Calculations on half-Heusler YNiSb (+1.6% (001) biaxial strain) with PET-MAD-S 1.6 (machine-learned potential) yield an average volume per atom of 21.6 Å³ per atom. Measurements on unstrained YNiSb (F-43m) find a volume of 20.96 Å³/atom (diffraction).